Simulation summary

compound & symmetry & theory & V/N [A^3/atom] & lab value \\
\hline
MgCa$_{2}$P$_{2}$ & Cmc2$_{1}$, #36 & r2SCAN & 23.6 & - \\
Ti$_{4}$Y$_{2}$Ba$_{6}$O$_{17}$ & P6$_{3}$/mmc, #194 & r2SCAN & 15.6 & volume 15.50 Å³/atom (diffraction) \\
ReC & P-6m2, #187 & r2SCAN & 10.0 & - \\
L12 Al$_{3}$Lu & - & r2SCAN & 18.0 & - \\
Na3CuTa4O12 & P42/nmc & r2SCAN & 11.4 & - \\
Ta$_{3}$Zr$_{2}$Si & P6$_{3}$/mmc, #194 & r2SCAN & 19.2 & - \\
PtNd$_{2}$Si$_{3}$ & Fmmm, #69 & PBEsol & 20.4 & - \\
Nb$_{2}$YRb$_{2}$CsO$_{8}$ & P-3m1, #164 & r2SCAN & 19.2 & - \\